DFT results

compound; symmetry; system; measured; theory; remark; theoretical min. direct gap [eV]
ferroelectric orthorhombic ZrO2; -; -1.5% [010] uniaxial strain; unstrained ZrO2 (monoclinic, P21/c): smallest direct gap = 5.3 eV (electron energy loss spectroscopy); HSE06@PBE; -; 5.966
tetragonal Cs2Rb2Cl3Br; #99; +1.6% isotropic strain within the (100) plane; -; GGA-PBEsol; -; 4.341
ScSbSeTe2; -; two-dimensional crystal; -; HSE; -; 1.569
monoclinic YLuSi2O7; #12; -0.5% isotropic strain within the (100) plane; -; LDA; -; 4.630
monoclinic InSc5N6; #8; cell parameters taken from InGa5N6; -; GGA-PBEsol; doubtful: a control may not isolate what it is meant to, or may not be quite as described; 0.383
tetragonal MgSn2ZnO4; #129; -; -; HSEsol; -; 2.181
orthorhombic NaLiMg2F6; #38; -; -; GLLB-SC; -; 12.90
lonsdaleite (C); P63/mmc; -; C (diamond, Fd-3m): smallest direct gap = 7.3 eV (Γ25'v to Γ15c); HSE; -; 6.349
chalcopyrite MgSiN2; -; -3.6% isotropic strain within the (001) plane; MgSiN2 (Pna21): smallest direct gap = 6.35 eV (film, optical transmittance); HSE06@PBE; -; 5.212
anatase TiO2; #141; -; smallest direct gap = 3.5 eV (anatase); PBE0+D3(BJ)-ATM; -; 4.740
rhombohedral double perovskite Ba2BiTaO6; -; -; Ba2BiTaO6 (R-3): band gap = 3.2 eV (film, 40 nm, optical absorption); HSE06@PBE; -; 3.696
BaPb2Zr3O9; Amm2; +1% uniaxial strain along [100]; -; GLLB-SC; -; 5.759
KNbO2S; P4mm; -; -; HSE06@PBE; -; 3.198
thortveitite (Sc2Si2O7); C2/m; +2% biaxial strain in the (001) plane, other dimensions held; -; GGA-PBE; -; 4.290
AlYO3; P3m1; +1% biaxial strain in the (0001) plane; -; GGA-PBE; -; 2.762
Sc2AlN3; Immm; -; -; GW (G0W0 from PBE); -; 2.753
zincblende ZnS; -; -; band gap = 3.7 eV (zinc blende); HSE06@PBE; -; 3.418
monoclinic Ru2GeSi; #4; -; RuSi0.5Ge0.5 (alloy, P213): band gap = 0.2 eV (electrical transport); r2SCAN+rVV10; -; 0.342
rhombohedral B4N3P; #166; applied [1-100]–[11-20] shear of +4.5%; -; r2SCAN+D3(BJ); -; 3.088
cubic NaLaSn2O6; #225; -; -; r²SCAN; -; 2.512
2H-PbI2; #164; (0001) in-plane biaxial strain of -2.25%, no out-of-plane cell relaxation; unstrained PbI2 (P-3m1): band gap = 2.4 eV; PBE0; -; 3.443
tetragonal Pb2SnTiO6; #99; -1% isotropic strain within the (001) plane; -; GGA-PBEsol; -; 2.193
tetragonal HfZr3O8; #115; -; -; HSE; -; 5.819
cubic BaCaTi2O6; #225; -; -; WC; -; 1.782